We ran DFT-PBEsol on Cu2MgTe4Ti (I-4) and found that its volume is 28.0 Å³ per atom.
When GdSb2O4Cl (P4/mmm) is calculated with DFT-PBEsol, the volume is 15.4 Å³ per atom.
When C3Nb2Ru2 (C2/m) (-1% biaxial strain in the (010) plane) is calculated with PET-OMat-S (machine-learned potential), the volume is 12.0 Å³ per atom.
As measured, C6H5N3OS (P21) at ambient pressure has a volume of 10.86 Å³/atom (diffraction). When C6H5N3OS (P21) (at 6 GPa) is calculated with PET-MAD-S 1.6+D3(BJ) (machine-learned potential), the volume is 8.2 Å³ per atom.
When BFeY (P4/nmm) (+2% biaxial strain in the (001) plane) is calculated with r2SCAN+rVV10 (remark: doubtful: it relaxed to a cell whose proportions differ from the given one's by over 8%), the volume is 16.1 Å³ per atom.
We ran PET-OMat-S (machine-learned potential) on Fe2GaMn (P4/mmm) and found that its volume is 12.2 Å³ per atom.
As measured, CoMnP (Pnma) has a volume of 11.63 Å³/atom (diffraction). When CoMnP (P4/nmm) is calculated with DFT-PBEsol, the volume is 11.0 Å³ per atom.
When HfNbSe2Te2 (P3m1) is calculated with rVV10, the volume is 26.9 Å³ per atom.
When Ag2Au5Fe (I4/mmm) is calculated with r2SCAN+rVV10, the volume is 16.6 Å³ per atom.
We ran SevenNet-l3i5 (machine-learned potential) on Ga2B3N3P2 (I-4m2) and found that its volume is 9.9 Å³ per atom.
When Mg2O6ScW (C2/m) is calculated with DFT-PBEsol, the volume is 11.0 Å³ per atom.
When N3WY (R3c) is calculated with PET-OMat-S (machine-learned potential), the volume is 12.4 Å³ per atom.